EAM (force field) predicts that W7Ta in P2/m (under uniaxial strain of -2.25% in the [001] direction, other dimensions fixed) has an energy relative to the unstrained cell of 12.85 meV/atom and a uniaxial stress, positive in tension of -11.63 GPa. DFT (PBEsol) gives AlMn3Mg2Se8 in R-3m (biaxially strained by +1% in the (11-20) plane) a density of states within about 0.4 eV of the Fermi level of 0.393 states/eV per atom, a spin polarisation near the Fermi level of 54.04 %, a largest spin moment on one atom of 3.721 μB, an energy relative to the unstrained cell of 1.258 meV/atom and a mean in-plane stress, positive in tension of 0.975 GPa. SevenNet-0 (machine-learned potential) predicts that lanthanum arsenide in F-43m has a volume of 39 Å³ per atom. When LaAs (Fm-3m) is measured, the volume is 29.09 Å³/atom (diffraction). DFT (PBEsol) gives rock-salt yttrium monoselenide in Fm-3m (biaxially strained by +2.4% in the (001) plane) a lowest optical phonon at the zone centre (negative if imaginary) of 183.0 cm⁻¹. DFT (PBE) gives TaMoW2N4 in P3m1 a density of states within about 0.2 eV of the Fermi level of 0.325 states/eV per atom. MACE-MPA-0 (machine-learned potential) predicts that HfAl2BaO6 in Imm2 has a volume of 11 Å³ per atom. AM05 gives γ-CuTi in P4/nmm (under uniaxial strain of +1.6% in the [100] direction, other dimensions fixed) a density of states within about 0.2 eV of the Fermi level of 0.636 states/eV per atom and a mean Fermi velocity of 3.701 10⁵ m/s. HSEsol predicts that yttrium tantalate in P-4m2 has a calculated band gap of 3.8 eV. When YTaO4 (phase not stated) is measured, the optical gap is 5.2 eV (luminescence excitation spectrum). BLYP predicts that ScGaAl2N4 in Pm has a volume of 12 Å³ per atom. DFT (PBE) gives D022 Ga3Ta (+2% biaxial (001) strain at constant perpendicular cell length) (remark: without LO-TO splitting) a highest zone-center phonon frequency of 209 cm⁻¹. DFT (PBE) gives Al2CuNi in P4/mmm (remark: without LO-TO splitting) a highest zone-center phonon frequency of 351 cm⁻¹. DFT (PBEsol) predicts that GeSi2 in P-3m1 (biaxially strained by -1% in the (0001) plane) has a volume of 21 Å³ per atom. DFT (PBEsol) gives Zn4S2SeTe in P3m1 a lattice constant a of 3.956 Å, a lattice constant c of 13.00 Å, a density of 5.016 g/cm³, a mean distance to the nearest neighbour of 2.383 Å, a shortest distance from Zn to its first shell of neighbours of 2.325 Å and a longest distance from Zn to its first shell of neighbours of 2.618 Å. SevenNet-0 (machine-learned potential) predicts that Al2YLaO6 in R32 (biaxially strained by -1.5% in the (0001) plane) has an energy relative to the unstrained cell of 6.182 meV/atom and a mean in-plane stress, positive in tension of -6.184 GPa. DFT-LDA gives a two-dimensional structure of antimony sulfide an electron affinity of 4.5 eV. HSE06@PBE predicts that NaCl-type sodium bromide has a calculated smallest direct gap of 5.302 eV. In experiments on NaBr (Fm-3m), the band gap is 7.1 eV.